DFT results

Calculations on cubic zinc(II) sulfide (110) (film thickness 9.5 Å) with Stillinger-Weber (force field) yield an E_surf of 1.19 J m⁻².

Calculations on an In_Si center (site 4 of 8) in GeSi15 (Amm2, No. 38) (site fraction 1/30) with DFT (PBEsol) (remark: doubtful) yield a net spin magnetisation per cell of 0.100 μ_B and a maximum local spin moment of 0.014 μ_B.

With DFT (PBE), we obtain for a neutral Ba vacancy in Ba2PbSnO6 (C2/m) (30-atom cell) a net spin magnetisation per cell of 1.999 μ_B and a maximum local spin moment of 0.141 μ_B.

Calculations on a Se_Sn[0] center in a sheet of stannic selenide (supercell size: 36 atoms) with PBE+D3(BJ) yield an ionization potential (IP) of 6.15 eV.

With rev-vdW-DF2, we obtain for an atomically thin sheet of 2H-tungsten(IV) telluride (2L) an E_vac − E_CBM of 3.84 eV.

Calculations on Sn2Ge3SeTe4 (010) (Cm, No. 8) (film thickness 4.2 Å) with PET-OMAD-S (machine-learned potential) yield an E_surf of 0.26 J m⁻².

Calculations on a sheet of WMoSe4 (Pmmn) (1 layer) with DFT (PBE) yield a calculated direct gap Eg,dir of 1.545 eV. Measurements on bulk WMoSe4 (alloy, P63/mmc) find a smallest direct gap of 1.6 eV (80 K, reflectance).

Calculations on an atomically thin sheet of WTiTe3Se with DFT (PBEsol) yield an average distance from each atom to its closest neighbor of 2.616 Å, a geometric thickness (center to center of the outermost atoms) of 3.734 Å, a unit-cell edge length a of 3.444 Å, a unit-cell edge length b of 6.160 Å, a Te–neighbour distance averaged over the 3 closest atoms of 2.756 Å and a Se–neighbour distance averaged over the 3 closest atoms of 2.508 Å.

Calculations on SnHf3O8 (P2) with SevenNet-l3i5 (machine-learned potential) yield a volume of 12.4 A^3/atom.

With DFT (LDA), we obtain for As substituting for Si (next to 2 Co, 2 Ni and 6 Si) in CoNi3Si8 (Cmmm) (1 in 16) a substitution energy of 1.11 eV.

With mBJ, we obtain for Hf2ZrSnO8 (I-42m, No. 121) a harmonic mean of the directional hole effective masses of 1.892 m_e.

With rev-vdW-DF2, we obtain for an atomically thin sheet of HfZr3S2Se4Te2 a mixing energy relative to isostructural Hf2SSe2Te and Zr2SSe2Te sheets of -0.017 meV per atom.

Calculations on TiMoSi2 (P-6m2) with PET-OMat-S (machine-learned potential) yield a bulk elastic modulus of 160 GPa.

Calculations on a Vac_Sb[0] center in Ga3SbAs2 (P3m1, No. 156) (24-atom simulation cell, with respect to the elemental phases) with DFT (r2SCAN) (remark: doubtful: it includes the strain energy of another functional's geometry) yield an E_f of 2.96 eV.

With DFT (r2SCAN), we obtain for a Ga_Zn center (6-fold site) in AgZn2 (P6_3/mmc, No. 194) (12.5% Ga doping) (remark: doubtful: the k-mesh, or the interpolation on it, may be too coarse) a unit-cell edge length a of 5.061 Å, a unit cell dimension c of 8.255 Å and a doped-site bond distance d_avg, averaged over the 6 nearest neighbours of 2.574 Å.

With DFT (PBE), we obtain for KNaTaNbO6 (Pmm2, No. 25) (remark: doubtful) a conduction-band effective mass of 0.42 m_e.